Relaxed structures from a DFT study of Pt on Al's site in MgAl2O4 (Fd-3m)

They can include metastable forms and reference structures, such as a clean host or a free molecule. Learned potentials proposed many of the starting structures, and made any amorphous part.

A periodic cell (Al23Mg12O48Pt, charge -1), relaxed in HSE06:
84
Lattice="-8.0847 -4.0424 4.0424 -4.0424 4.0424 8.0847 -4.0424 8.0847 -4.0424" pbc="T T T"
Al -3.998 6.215 -1.995
O -5.943 6.215 -1.936
O -9.853 4.056 -0.185
Al -8.008 4.048 -0.087
O -4.2 6.199 -0.077
O -6.029 7.974 -0.063
Al -2.042 2.038 -0.02
Al -6.069 6.069 -0.004
O -3.948 1.927 0.093
O -6.11 4.163 0.054
O -7.937 5.939 0.067
Mg -11.214 4.879 0.914
Mg -7.085 1.041 1
Mg -7.114 9.096 1.069
O -7.912 4.04 1.76
O -3.949 0.118 1.907
O -2.163 1.931 1.902
O -6.195 5.922 1.926
Al -2.046 0.024 2.041
O -10.13 2.01 1.997
Al -4.049 2.026 2.016
Al -6.051 4.028 1.992
Al -8.142 5.922 1.985
O -10.094 6.082 2.034
O -8.258 7.829 2.03
Al -10.152 7.986 1.975
O -8.184 -0.092 2.136
Al -10.072 0.108 2.056
O -5.935 2.121 2.129
O -4.148 3.934 2.125
O -12.313 4.055 2.275
Mg -5.054 -1.032 3.032
Mg -9.012 3.209 3.116
Mg -5.122 7.083 3.061
O -8.38 5.503 3.748
O -8.225 -1.919 3.903
O -9.991 -0.092 3.944
O -4.149 2.125 3.939
O -5.938 3.912 3.932
O -10.098 7.83 3.869
Al -8.091 0.004 4.036
Al -4.046 4.047 4.035
Al -10.143 5.922 3.986
Pt -8.093 8.093 4.037
O -6.191 0.101 4.13
Al -6.054 2.014 4.051
Al -12.214 4.048 4.12
O -7.956 1.927 4.172
O -10.368 4.04 4.216
O -12.061 5.939 4.19
O -6.084 8.351 4.204
O -7.799 10.687 4.329
Mg -11.128 1.041 5.042
Mg -7.087 5.031 5.041
Mg -11.059 9.096 5.014
O -7.998 0.101 5.937
O -3.943 4.182 5.926
O -10.202 5.923 5.933
O -6.15 1.866 5.978
O -12.074 4.163 6.018
O -7.924 8.351 6.043
Al -8.076 2.014 6.074
Al -10.136 4.028 6.077
Al -12.132 6.069 6.058
O -5.99 6.228 6.137
O -12.191 7.974 6.099
O -9.998 2.121 6.193
O -8.196 3.912 6.19
O -14.063 6.215 6.185
Mg -9.067 7.083 7.006
Mg -9.096 -1.032 7.074
Mg -5.052 3.062 7.075
O -12.205 6.198 7.927
O -8.189 2.125 7.979
O -10.002 3.934 7.98
Al -10.112 2.026 8.079
Al -8.093 4.047 8.082
Al -14.123 6.216 8.13
O -10.221 0.118 8.179
O -12.035 1.926 8.18
O -6.202 4.182 8.184
O -10.226 1.931 9.965
Al -10.087 0.024 10.082
Al -12.148 2.038 10.085

A periodic cell (Al23Mg12O48Pt, charge -2, net moment 1 μB), relaxed in HSE06:
84
Lattice="-8.0847 -4.0424 4.0424 -4.0424 4.0424 8.0847 -4.0424 8.0847 -4.0424" pbc="T T T"
Al -3.978 6.192 -1.971
O -5.936 6.204 -1.931
O -9.84 4.044 -0.192
Al -7.995 4.044 -0.096
O -6.042 7.974 -0.063
Al -2.028 2.031 -0.013
O -7.926 5.911 0.033
Al -6.067 6.068 -0.003
O -4.209 6.227 -0.036
O -3.94 1.918 0.099
O -6.094 4.162 0.057
Mg -11.216 4.83 0.911
Mg -7.099 1.037 1.007
Mg -7.13 9.086 1.083
O -7.899 4.047 1.747
O -3.949 0.114 1.912
O -2.158 1.925 1.91
O -6.198 5.931 1.926
O -8.319 7.796 1.87
O -10.102 2.05 2.021
Al -4.045 2.025 2.018
Al -6.049 4.037 1.986
Al -8.155 5.944 1.966
O -10.114 6.044 2.015
Al -10.153 7.973 1.968
Al -2.042 0.014 2.051
Al -10.062 0.121 2.071
O -5.932 2.126 2.127
O -4.142 3.936 2.124
O -8.163 -0.104 2.163
O -12.318 4.045 2.288
Mg -5.052 -1.029 3.055
Mg -9 3.265 3.127
Mg -5.135 7.094 3.081
O -8.399 5.476 3.725
O -10.235 7.799 3.812
O -8.213 -1.945 3.91
O -4.151 2.133 3.937
O -5.937 3.925 3.93
O -9.954 -0.106 3.973
Al -8.086 0.004 4.04
Al -4.044 4.047 4.036
Al -10.158 5.941 3.972
O -6.217 0.113 4.108
Al -6.062 2.021 4.051
Al -12.225 4.047 4.133
Pt -8.099 8.085 4.055
O -7.96 1.953 4.168
O -10.379 4.048 4.229
O -12.09 5.916 4.201
O -5.954 8.374 4.269
O -7.776 10.695 4.351
Mg -11.123 1.036 5.021
Mg -7.096 5.064 5.032
Mg -11.042 9.085 5
O -8.011 0.112 5.915
O -3.936 4.169 5.931
O -10.201 5.929 5.931
O -6.156 1.88 5.969
O -12.073 4.165 6.036
Al -8.075 2.019 6.066
Al -10.142 4.035 6.079
Al -12.131 6.067 6.061
O -12.188 7.97 6.087
O -10 2.124 6.195
O -8.197 3.923 6.191
O -14.061 6.204 6.191
O -5.975 6.213 6.155
O -7.852 8.384 6.228
Mg -9.047 7.091 6.996
Mg -9.074 -1.028 7.073
Mg -5.037 3.031 7.09
O -12.173 6.216 7.922
O -8.188 2.13 7.977
O -10.002 3.935 7.986
Al -10.109 2.025 8.082
Al -8.089 4.046 8.085
Al -14.103 6.192 8.15
O -10.216 0.115 8.178
O -12.03 1.921 8.187
O -6.195 4.168 8.193
O -10.217 1.926 9.969
Al -10.078 0.014 10.085
Al -12.142 2.031 10.098

A periodic cell (Al23Mg12O48Pt, charge -3), relaxed in HSE06:
84
Lattice="-8.0847 -4.0424 4.0424 -4.0424 4.0424 8.0847 -4.0424 8.0847 -4.0424" pbc="T T T"
Al -6.084 8.095 -1.953
Al -4.017 6.083 -1.943
O -6.015 6.247 -1.795
O -3.769 4.27 -1.673
O -9.833 4.006 -0.176
Al -7.996 4.049 -0.059
Al -2.014 2.007 -0.005
Al -6.077 6.099 0.047
O -4.196 6.247 -0.005
O -6.008 8.021 -0.025
O -3.939 1.892 0.115
O -6.107 4.156 0.106
O -7.927 5.883 0.056
Mg -11.182 4.825 0.926
Mg -7.1 0.991 1.013
Mg -7.144 9.108 1.113
O -8.345 7.787 1.713
O -7.92 4.095 1.834
O -3.958 0.112 1.925
O -2.141 1.911 1.926
O -6.182 5.947 1.933
Al -10.104 0.042 2.013
O -10.12 1.979 1.995
Al -4.042 2.017 2.02
Al -6.053 4.052 1.997
O -10.09 6.008 2.02
Al -8.145 6.016 1.999
O -8.167 -0.153 2.15
O -5.946 2.128 2.109
O -4.134 3.927 2.117
O -12.299 3.979 2.253
Mg -5.031 -1.035 3.097
Mg -9.058 3.152 3.055
Mg -5.101 7.091 3.07
O -8.308 5.858 3.809
O -10.367 7.731 3.764
O -8.191 -1.991 3.909
O -4.16 2.137 3.923
O -5.943 3.943 3.902
O -9.918 -0.168 3.987
Al -8.093 -0.019 4.014
Al -6.096 2.024 4.002
Al -4.033 4.032 4.028
Al -10.112 5.959 3.968
Pt -8.749 8.92 4.02
O -6.249 0.115 4.061
O -8.012 1.93 4.103
Al -12.193 4.049 4.116
O -10.294 4.084 4.194
O -12.07 5.889 4.188
O -5.929 8.312 4.247
O -7.687 10.608 4.291
Mg -11.121 0.983 4.964
Mg -7.1 5.069 5.017
Mg -11.027 9.139 5.014
O -6.245 1.964 5.831
O -8.008 0.111 5.88
O -3.918 4.141 5.924
O -10.193 5.928 5.938
Al -6.093 -0.095 5.974
Al -8.095 2.016 6.017
O -12.021 4.157 6.022
Al -12.096 6.071 6.049
Al -10.125 4.032 6.069
O -12.167 7.97 6.1
Al -14.095 8.08 6.054
O -10.008 2.111 6.163
O -8.209 3.932 6.173
O -14.005 6.189 6.183
O -5.956 6.153 6.161
Mg -5.103 3.029 7.045
Mg -9.071 7.076 7.036
Mg -9.03 -1.026 7.072
O -12.135 6.215 7.94
O -8.201 2.13 7.953
O -9.998 3.919 7.98
Al -10.098 2.006 8.071
Al -8.087 4.032 8.089
Al -14.038 6.089 8.135
O -10.196 0.097 8.176
O -12.007 1.896 8.181
O -6.196 4.157 8.213
O -10.194 1.907 9.975
Al -12.124 2.001 10.099

A periodic cell (Al23Mg12O48Pt, charge +3), relaxed in HSE06 with forces of up to 0.21 eV/Å left:
84
Lattice="-8.0847 -4.0424 4.0424 -4.0424 4.0424 8.0847 -4.0424 8.0847 -4.0424" pbc="T T T"
Al -4.06 6.134 -1.939
O -5.933 6.159 -1.916
O -9.992 3.946 -0.091
O -4.152 6.165 -0.087
O -5.957 7.954 -0.103
Al -2.029 2.008 0.025
Al -8.068 4.037 -0.014
Al -6.067 6.054 0.004
O -3.927 1.905 0.119
O -6.178 4.155 0.116
O -7.981 5.947 0.097
Mg -7.053 0.997 1.022
Mg -11.137 5.066 1.003
Mg -7.038 9.14 0.959
O -3.931 0.101 1.912
O -10.248 1.862 1.889
O -2.139 1.898 1.922
O -7.993 4.129 1.908
Al -8.072 5.974 1.948
O -6.197 5.952 1.922
Al -2.041 0.005 2.023
Al -4.051 2.012 2.026
Al -6.057 4.02 2.03
O -8.193 -0.106 2.137
Al -10.033 -0.03 2.112
O -5.957 2.127 2.138
O -12.229 3.94 2.145
O -4.165 3.926 2.146
O -8.201 7.931 2.119
O -9.977 6.212 2.169
Mg -5.061 -1.009 3.012
Mg -4.998 7.018 2.995
Mg -9.085 3.008 3.052
O -8.206 -1.9 3.939
O -4.171 2.127 3.942
O -5.966 3.923 3.936
O -8.217 6.139 3.901
O -10.008 7.95 3.929
O -10.007 -0.108 3.951
Al -6.07 2.019 4.036
Al -4.046 4.036 4.049
Pt -8.078 8.077 4.037
Al -8.093 -0.006 4.052
Al -12.149 4.035 4.063
O -10.229 4.132 4.146
Al -10.188 5.978 4.061
O -6.178 0.094 4.151
O -7.98 1.888 4.163
O -12.039 5.949 4.154
O -6.162 8.221 4.164
O -7.946 10.017 4.181
Mg -11.121 0.996 5.09
Mg -7.044 5.006 5.098
Mg -11.177 9.135 5.094
O -10.212 5.956 5.931
Al -6.154 0.019 5.991
O -7.994 0.095 5.966
O -6.17 1.88 5.966
O -12.023 4.162 5.957
O -3.935 4.15 5.969
O -7.977 8.214 5.969
Al -8.109 2.022 6.07
Al -10.106 4.024 6.084
Al -12.132 6.061 6.07
O -10.006 2.13 6.182
O -8.201 3.922 6.175
O -14.049 6.163 6.201
O -5.966 6.193 6.173
O -12.242 7.96 6.18
Mg -5.096 3.066 7.046
Mg -9.132 -1.009 7.079
Mg -9.136 7.022 7.132
O -8.204 2.125 7.969
O -9.997 3.93 7.975
O -12.223 6.167 7.984
Al -10.11 2.018 8.095
Al -8.093 4.036 8.093
Al -14.074 6.144 8.075
O -10.229 0.103 8.209
O -12.026 1.904 8.215
O -6.176 4.15 8.202
O -10.221 1.905 10.001
Al -10.114 0.012 10.102
Al -12.119 2.012 10.115

A periodic cell (Al23Mg12O48Pt, charge +3, net moment 2 μB), relaxed in HSE06 with forces of up to 0.34 eV/Å left:
84
Lattice="-8.0847 -4.0424 4.0424 -4.0424 4.0424 8.0847 -4.0424 8.0847 -4.0424" pbc="T T T"
Al -4.055 6.132 -1.94
O -5.934 6.167 -1.907
O -9.999 3.949 -0.09
O -4.149 6.167 -0.087
O -5.954 7.961 -0.103
Al -2.03 2.01 0.028
Al -8.069 4.039 -0.011
Al -6.068 6.057 0.005
O -3.926 1.906 0.117
O -6.183 4.154 0.116
O -7.987 5.948 0.099
Mg -7.05 0.996 1.018
Mg -11.141 5.077 1.007
Mg -7.044 9.136 0.962
O -3.929 0.101 1.91
O -10.238 1.863 1.884
O -2.138 1.906 1.922
O -7.994 4.134 1.908
O -6.204 5.947 1.918
Al -2.037 0.012 2.024
Al -4.047 2.015 2.028
Al -6.058 4.017 2.031
Al -8.083 5.983 1.952
O -8.201 -0.1 2.131
Al -10.038 -0.011 2.124
O -5.957 2.124 2.133
O -12.227 3.938 2.146
O -4.166 3.929 2.145
O -8.19 7.942 2.108
O -9.984 6.209 2.171
Mg -5.057 -1.008 3.007
Mg -9.081 2.995 3.047
Mg -4.994 7.008 2.977
O -8.211 -1.898 3.927
O -4.169 2.124 3.938
O -5.965 3.922 3.942
O -8.196 6.139 3.91
O -10.003 -0.102 3.953
Al -8.09 -0.006 4.049
Al -6.065 2.02 4.027
Al -4.048 4.035 4.046
Al -10.186 5.957 4.045
O -9.986 7.991 3.96
Pt -8.089 8.075 4.043
O -6.177 0.09 4.144
Al -12.152 4.034 4.065
O -10.223 4.124 4.144
O -6.194 8.169 4.138
O -7.968 1.886 4.17
O -12.033 5.953 4.152
O -7.983 10.016 4.188
Mg -11.123 0.996 5.091
Mg -7.039 5.003 5.103
Mg -11.188 9.151 5.12
O -10.208 5.962 5.917
Al -6.141 -0.001 5.975
O -7.978 0.087 5.967
O -6.167 1.863 5.974
O -12.012 4.162 5.955
O -3.942 4.153 5.964
O -7.991 8.215 5.986
Al -8.104 2.016 6.076
Al -10.099 4.013 6.079
Al -12.132 6.058 6.069
O -10.002 2.121 6.184
O -8.196 3.919 6.175
O -14.056 6.153 6.223
O -5.97 6.21 6.165
O -12.253 7.953 6.184
Mg -5.098 3.068 7.038
Mg -9.13 -1.007 7.079
Mg -9.136 7.021 7.135
O -8.201 2.124 7.973
O -9.994 3.934 7.969
O -12.231 6.163 7.986
Al -10.111 2.016 8.091
Al -8.089 4.038 8.093
Al -14.078 6.159 8.096
O -10.228 0.097 8.213
O -12.021 1.907 8.208
O -6.172 4.151 8.198
O -10.221 1.91 9.998
Al -10.123 0.019 10.103
Al -12.117 2.014 10.106

A periodic cell (Al23Mg12O48Pt, charge +3), relaxed in DD-RSH-CAM:
84
Lattice="-8.0847 -4.0424 4.0424 -4.0424 4.0424 8.0847 -4.0424 8.0847 -4.0424" pbc="T T T"
Al -4.062 6.149 -1.957
O -5.936 6.173 -1.907
O -9.994 3.939 -0.09
O -4.156 6.168 -0.104
O -5.95 7.957 -0.11
Al -2.032 2.01 0.026
Al -8.076 4.036 -0.008
Al -6.069 6.058 0.006
O -3.924 1.903 0.121
O -6.188 4.158 0.123
O -7.981 5.948 0.115
Mg -7.024 9.152 0.948
Mg -7.049 1.002 1.012
Mg -11.138 5.075 1
O -3.925 0.104 1.906
O -10.245 1.829 1.892
O -2.142 1.9 1.918
O -7.994 4.133 1.91
O -6.202 5.942 1.92
Al -2.039 0.013 2.021
Al -4.047 2.015 2.028
Al -6.055 4.019 2.033
Al -8.076 5.967 1.968
O -8.188 -0.105 2.136
Al -10 -0.012 2.135
O -5.953 2.131 2.136
O -12.228 3.94 2.145
O -4.17 3.926 2.148
O -9.975 6.243 2.161
O -8.145 7.928 2.169
Mg -5.054 -1.014 3.008
Mg -4.989 7.006 2.983
Mg -9.084 2.998 3.055
O -8.215 -1.894 3.922
O -10.001 -0.105 3.948
O -4.171 2.127 3.933
O -5.96 3.913 3.941
O -8.224 6.125 3.917
Al -8.09 -0.006 4.048
Al -6.063 2.021 4.027
Al -4.047 4.036 4.047
O -9.971 7.926 3.995
O -6.178 0.093 4.146
Al -12.147 4.037 4.063
O -10.228 4.133 4.145
Al -10.169 5.967 4.063
Pt -8.091 8.079 4.05
O -6.211 8.23 4.103
O -7.964 1.882 4.173
O -12.022 5.947 4.158
O -7.959 10.033 4.183
Mg -11.126 1.002 5.088
Mg -7.044 5.008 5.094
Mg -11.194 9.155 5.117
O -10.219 5.941 5.938
O -8.036 8.23 5.93
Al -6.177 0 5.958
O -7.99 0.093 5.96
O -6.164 1.844 5.975
O -12.016 4.158 5.951
O -3.94 4.16 5.961
Al -8.109 2.02 6.076
Al -10.104 4.017 6.083
Al -12.132 6.057 6.07
O -10.001 2.13 6.186
O -8.197 3.912 6.178
O -14.046 6.173 6.202
O -5.974 6.228 6.165
O -12.249 7.956 6.189
Mg -5.094 3.065 7.045
Mg -9.129 -1.014 7.084
Mg -9.158 7.003 7.153
O -8.204 2.127 7.967
O -9.989 3.926 7.969
O -12.241 6.167 7.982
Al -10.111 2.015 8.09
Al -8.09 4.036 8.091
Al -14.094 6.147 8.076
O -10.232 0.104 8.213
O -12.017 1.904 8.214
O -6.177 4.16 8.199
O -10.22 1.899 9.996
Al -10.117 0.011 10.098
Al -12.111 2.009 10.105

A periodic cell (Al23Mg12O48Pt, charge +3, net moment 2 μB), relaxed in DD-RSH-CAM with forces of up to 0.13 eV/Å left:
84
Lattice="-8.0847 -4.0424 4.0424 -4.0424 4.0424 8.0847 -4.0424 8.0847 -4.0424" pbc="T T T"
Al -4.014 6.324 -1.989
O -5.869 6.156 -1.936
O -9.984 3.926 -0.084
O -4.142 6.19 -0.142
O -5.945 7.957 -0.136
Al -2.044 2.018 0.01
Al -8.073 4.03 -0.017
Al -6.052 6.056 -0.008
O -3.937 1.889 0.13
O -6.179 4.167 0.133
O -7.967 5.939 0.106
Mg -6.945 9.23 0.878
Mg -7.053 0.991 1.026
Mg -11.104 5.115 0.969
O -3.931 0.092 1.916
O -10.289 1.862 1.941
O -2.168 1.909 1.918
O -7.983 4.106 1.905
O -6.204 5.958 1.917
Al -2.051 0.034 2.007
Al -4.06 2.015 2.03
Al -6.054 4.011 2.045
Al -8.083 5.914 1.957
Al -9.973 -0.003 2.082
O -5.952 2.12 2.144
O -4.174 3.931 2.147
O -12.235 4.042 2.133
O -9.943 6.257 2.104
O -8.17 -0.107 2.154
O -7.925 7.942 2.157
Mg -5.068 -1.008 3.036
Mg -5.003 7.032 3.014
Mg -9.098 2.999 3.062
O -8.228 -1.891 3.924
O -10.013 -0.102 3.919
O -4.179 2.131 3.935
O -5.962 3.906 3.945
O -8.217 6.098 3.874
O -10.035 7.94 3.898
Al -8.116 0 4.042
Al -10.164 6.005 4.037
Pt -8.054 8.046 4.047
Al -6.069 2.006 4.054
Al -4.056 4.045 4.055
Al -12.143 4.07 4.07
O -10.238 4.157 4.132
O -6.194 0.088 4.206
O -7.972 1.891 4.179
O -12.035 5.965 4.15
O -6.106 8.205 4.219
O -7.936 10.026 4.197
Mg -11.132 1.004 5.066
Mg -7.051 5.005 5.086
Mg -11.154 9.128 5.085
O -12.026 4.165 5.944
O -10.229 5.939 5.921
O -7.981 7.936 5.937
Al -6.324 -0.013 6.047
O -8.084 0.106 5.951
O -6.176 1.83 5.99
O -3.943 4.151 5.972
Al -8.143 2.04 6.071
Al -10.119 4.025 6.073
Al -12.13 6.067 6.068
O -10.024 2.142 6.182
O -8.209 3.917 6.177
O -14.03 6.174 6.215
O -5.98 6.211 6.172
O -12.239 7.962 6.189
Mg -9.164 -1.01 7.086
Mg -5.091 3.046 7.059
Mg -9.246 6.927 7.221
O -8.216 2.122 7.968
O -9.997 3.932 7.968
O -12.222 6.17 7.987
Al -10.119 2.016 8.098
Al -8.097 4.024 8.095
Al -14.085 6.112 8.099
O -10.244 0.1 8.227
O -12.02 1.904 8.225
O -6.186 4.156 8.201
O -10.224 1.899 10.011
Al -10.114 0.013 10.115
Al -12.114 1.999 10.117

A periodic cell (Al23Mg12O48Pt, charge +2, net moment 1 μB), relaxed in DD-RSH-CAM with forces of up to 0.22 eV/Å left:
84
Lattice="-8.0847 -4.0424 4.0424 -4.0424 4.0424 8.0847 -4.0424 8.0847 -4.0424" pbc="T T T"
Al -4.031 6.14 -1.961
O -5.922 6.179 -1.908
O -9.981 3.944 -0.101
O -4.147 6.176 -0.101
O -5.943 7.963 -0.111
Al -2.021 2.019 0.012
Al -8.064 4.041 -0.013
Al -6.059 6.062 0.003
O -3.919 1.907 0.116
O -6.174 4.161 0.116
O -7.97 5.948 0.106
Mg -7.045 1.007 1.014
Mg -11.125 5.074 1
Mg -7.027 9.141 0.967
O -3.918 0.11 1.905
O -10.219 1.882 1.906
O -2.134 1.906 1.91
O -7.976 4.138 1.904
O -6.195 5.947 1.914
Al -2.025 0.012 2.019
Al -4.038 2.02 2.024
Al -6.05 4.028 2.029
Al -8.087 5.983 1.966
O -8.186 -0.102 2.134
Al -10.026 0.01 2.099
O -5.941 2.134 2.138
O -12.227 3.944 2.144
O -4.158 3.93 2.143
O -9.984 6.201 2.142
O -8.171 7.944 2.128
Mg -5.049 -1.009 3.011
Mg -9.077 3.008 3.048
Mg -5.002 7.026 2.993
O -8.205 -1.895 3.921
O -9.991 -0.102 3.939
O -4.156 2.132 3.932
O -5.948 3.92 3.936
O -8.214 6.125 3.909
Al -8.08 -0.001 4.045
Al -6.054 2.021 4.036
Al -4.037 4.041 4.045
Al -10.158 5.984 4.038
O -9.998 7.945 3.954
Pt -8.084 8.086 4.045
Al -12.138 4.041 4.061
O -10.221 4.138 4.149
O -6.164 8.222 4.137
O -6.168 0.1 4.152
O -7.955 1.893 4.17
O -12.019 5.948 4.155
O -7.944 10.044 4.18
Mg -11.112 1.007 5.08
Mg -7.04 5.019 5.085
Mg -11.158 9.142 5.098
O -10.211 5.946 5.93
Al -6.133 -0.012 5.992
O -7.974 0.1 5.957
O -6.159 1.865 5.966
O -12.009 4.161 5.951
O -3.929 4.162 5.956
O -7.987 8.221 5.962
Al -8.089 2.021 6.072
Al -10.096 4.028 6.075
Al -12.122 6.063 6.066
O -9.987 2.134 6.184
O -8.189 3.92 6.177
O -14.033 6.178 6.203
O -5.959 6.218 6.166
O -12.236 7.964 6.182
Mg -5.078 3.063 7.048
Mg -9.114 -1.009 7.077
Mg -9.132 7.025 7.123
O -8.194 2.133 7.969
O -9.982 3.93 7.967
O -12.225 6.176 7.978
Al -10.101 2.02 8.088
Al -8.08 4.041 8.088
Al -14.085 6.141 8.095
O -10.22 0.109 8.208
O -12.009 1.907 8.206
O -6.169 4.162 8.196
O -10.215 1.906 9.991
Al -10.106 0.012 10.1
Al -12.113 2.019 10.104

A periodic cell (Al23Mg12O48Pt, charge +1), relaxed in DD-RSH-CAM with forces of up to 0.44 eV/Å left:
84
Lattice="-8.0847 -4.0424 4.0424 -4.0424 4.0424 8.0847 -4.0424 8.0847 -4.0424" pbc="T T T"
Al -4.021 6.116 -1.968
O -5.928 6.173 -1.912
O -9.979 3.939 -0.113
O -4.153 6.184 -0.094
O -5.953 7.965 -0.114
Al -2.021 2.021 0.003
Al -8.067 4.043 -0.016
Al -6.061 6.064 -0.001
O -3.923 1.907 0.114
O -6.17 4.163 0.114
O -7.97 5.943 0.093
Mg -7.056 1.01 1.014
Mg -11.13 5.051 0.995
Mg -7.054 9.117 0.987
O -3.923 0.111 1.904
O -10.205 1.92 1.92
O -2.137 1.905 1.906
O -7.97 4.145 1.896
O -6.195 5.955 1.911
Al -2.024 0.004 2.019
Al -4.04 2.021 2.021
Al -6.056 4.039 2.024
Al -8.102 6.011 1.967
O -8.185 -0.106 2.14
Al -10.053 0.019 2.072
O -5.944 2.138 2.136
O -12.238 3.939 2.145
O -4.157 3.932 2.138
O -10.003 6.165 2.122
O -8.227 7.939 2.07
Mg -5.055 -1.01 3.015
Mg -9.078 3.034 3.047
Mg -5.027 7.052 3.013
O -8.203 -1.905 3.921
O -9.985 -0.106 3.94
O -4.157 2.135 3.928
O -5.949 3.927 3.931
O -8.228 6.111 3.896
O -10.055 7.939 3.897
Al -8.083 0 4.042
Al -6.06 2.022 4.039
Al -4.04 4.042 4.042
Al -10.158 6.011 4.023
O -6.181 0.106 4.144
Al -12.14 4.042 4.057
Pt -8.082 8.083 4.05
O -7.962 1.906 4.163
O -10.229 4.146 4.155
O -12.032 5.943 4.155
O -6.109 8.231 4.185
O -7.938 10.058 4.187
Mg -11.111 1.01 5.069
Mg -7.052 5.034 5.073
Mg -11.138 9.117 5.071
O -7.981 0.106 5.944
O -10.214 5.954 5.93
Al -6.113 -0.019 6.011
O -6.17 1.886 5.955
O -12.011 4.163 5.954
O -3.929 4.158 5.951
O -7.939 8.231 6.017
Al -8.085 2.021 6.065
Al -10.101 4.039 6.068
Al -12.125 6.064 6.063
O -9.989 2.138 6.181
O -8.194 3.927 6.176
O -14.036 6.173 6.197
O -5.953 6.199 6.171
O -12.239 7.965 6.172
Mg -9.109 -1.01 7.07
Mg -5.072 3.052 7.053
Mg -9.111 7.052 7.098
O -8.196 2.135 7.967
O -9.987 3.932 7.968
O -12.219 6.184 7.971
Al -10.103 2.021 8.084
Al -8.083 4.042 8.085
Al -14.093 6.116 8.104
O -10.221 0.111 8.201
O -12.011 1.907 8.202
O -6.174 4.158 8.196
O -10.219 1.905 9.988
Al -10.106 0.004 10.101
Al -12.122 2.021 10.104

A periodic cell (Al23Mg12O48Pt, net moment 1 μB), relaxed in DD-RSH-CAM:
84
Lattice="-8.0847 -4.0424 4.0424 -4.0424 4.0424 8.0847 -4.0424 8.0847 -4.0424" pbc="T T T"
Al -4.017 6.154 -1.994
O -5.942 6.196 -1.921
O -9.942 3.985 -0.139
O -4.177 6.198 -0.096
O -5.981 7.972 -0.103
Al -2.036 2.033 -0.009
Al -8.058 4.047 -0.038
Al -6.069 6.069 -0.005
O -3.938 1.917 0.105
O -6.158 4.165 0.092
O -7.962 5.939 0.085
Mg -7.077 1.025 1.003
Mg -11.158 5.017 0.97
Mg -7.081 9.108 1.013
O -7.957 4.109 1.846
O -3.937 0.119 1.901
O -2.151 1.917 1.902
O -10.18 1.953 1.948
O -6.197 5.941 1.911
Al -2.035 0.014 2.023
Al -4.048 2.026 2.016
Al -6.062 4.038 2.008
Al -8.122 5.983 1.984
O -8.245 7.897 2.038
O -8.191 -0.1 2.14
Al -10.071 0.056 2.057
O -5.945 2.135 2.13
O -4.159 3.933 2.131
O -10.044 6.141 2.084
O -12.267 3.986 2.186
Mg -5.056 -1.015 3.024
Mg -5.066 7.071 3.028
Mg -9.066 3.077 3.062
O -8.295 5.869 3.833
O -8.22 -1.907 3.908
O -9.988 -0.1 3.937
O -4.159 2.136 3.926
O -5.945 3.919 3.926
O -10.09 7.897 3.883
Al -8.091 0.005 4.037
Al -6.061 2.019 4.041
Al -4.046 4.047 4.035
Al -10.144 5.983 4.005
Pt -8.091 8.09 4.036
O -6.193 0.109 4.138
Al -12.166 4.047 4.07
O -7.962 1.916 4.166
O -10.281 4.109 4.171
O -12.043 5.939 4.166
O -6.092 8.282 4.192
O -7.887 10.31 4.241
Mg -11.115 9.108 5.047
Mg -11.125 1.025 5.051
Mg -7.073 5.026 5.055
O -7.99 0.109 5.935
O -3.937 4.176 5.934
O -10.217 5.941 5.931
Al -6.11 -0.046 6.018
O -6.168 1.883 5.96
O -12.035 4.165 5.97
O -7.936 8.282 6.036
Al -8.086 2.019 6.067
Al -10.119 4.038 6.066
Al -12.133 6.069 6.058
O -12.231 7.972 6.147
O -9.997 2.135 6.183
O -8.202 3.919 6.183
O -14.049 6.196 6.185
O -5.971 6.211 6.157
Mg -9.104 -1.015 7.071
Mg -5.066 3.069 7.062
Mg -9.1 7.071 7.062
O -8.201 2.136 7.969
O -9.997 3.933 7.968
O -12.223 6.198 7.951
Al -10.112 2.026 8.08
Al -8.093 4.047 8.082
Al -14.122 6.154 8.111
O -10.226 0.119 8.191
O -12.022 1.917 8.19
O -6.194 4.176 8.191
O -10.226 1.917 9.976
Al -10.104 0.014 10.093
Al -12.137 2.033 10.092
